At the r2SCAN+rVV10 level, AlLa2Te (Cmcm, no. 63) (remark: the magnetic order is undecided) shows a largest atomic moment of 0.06 μB, a magnetisation of 0.02 T and a size of the spin polarisation at Fermi level of 13 %.
According to r2SCAN, Gd6MnPo2 (P-62m, no. 189) has a largest atomic moment of 7.58 μB, a magnetisation of 1.93 T, a size of the spin polarisation at Fermi level of 25 % and a lead of parallel spins over the best other order of -143 meV per magnetic atom.
According to r2SCAN+U, ilmenite CoO3Ti has a largest atomic moment of 2.59 μB, a magnetisation of 0.00 T and a lead of parallel spins over the best other order of -3 meV per magnetic atom. Experimentally, it has an ordered moment of 3.08 μB (ilmenite, for Co, 1.5 K, neutron powder diffraction).
At the r2SCAN level, AlFe6Ga (Cmmm, no. 65) shows a largest atomic moment of 2.59 μB, a magnetisation of 1.75 T, a size of the spin polarisation at Fermi level of 49 % and a lead of parallel spins over the best other order of 44 meV per magnetic atom.
According to r2SCAN+U, MnO7SbTb2 (Imma, no. 74) (remark: 4f moments left out; the magnetic order is undecided) has a largest atomic moment of 3.42 μB, a magnetisation of 0.00 T and a lead of parallel spins over the best other order of -1 meV per magnetic atom.
At the r2SCAN level, Be15S16V (R3m, no. 160) (remark: the magnetic order is undecided) shows a largest atomic moment of 2.19 μB, a magnetisation of 0.07 T and a lead of parallel spins over the best other order of 0.0 meV per magnetic atom.
According to r2SCAN+rVV10, Ba9In3O2 (P-3m1) (remark: the magnetic order is undecided) has a largest atomic moment of 0.17 μB, a magnetisation of 0.01 T and a size of the spin polarisation at Fermi level of 40 %.
According to r2SCAN, BCo4Y (P6/mmm, no. 191) (remark: the magnetic order is undecided) has a largest atomic moment of 1.92 μB, a magnetisation of 0.71 T and a size of the spin polarisation at Fermi level of 24 %. In the lab, it shows an ordered moment of 1.6 μB (powder, for Co, neutron diffraction) and a saturation moment per atom of 0.47 μB (4.2 K, magnetization isotherms up to 9 T).